Simulation summary

With DFT-r2SCAN, we obtain for GeTa7 (Pm-3, No. 200) (on the lattice of V7Ge) a density of states within about 0.2 eV of the Fermi level of 0.730 states/eV per atom, a shear modulus (Hill average) of 174.3 GPa, a Young's modulus (Hill average) of 470.9 GPa, an elastic constant C11 of 811.0 GPa, an elastic constant C12 of 384.7 GPa and an elastic constant C44 of 152.2 GPa. Calculations on CaZrO3 (I4/mcm) (on the lattice of SrZrO3) with mBJ yield a computed smallest direct gap of 4.694 eV. With DFT-HSE06, we obtain for SrOsF6 (R-3) (remark: doubtful) a mean electron mass of 7.39 m_e. Experiment gives NbO2 (I41/a) a volume of 11.69 Å³/atom (diffraction). Calculations on niobium(IV) oxide (Fm-3m, No. 225) with DFT-PBEsol yield a volume of 10.1 Å³/atom.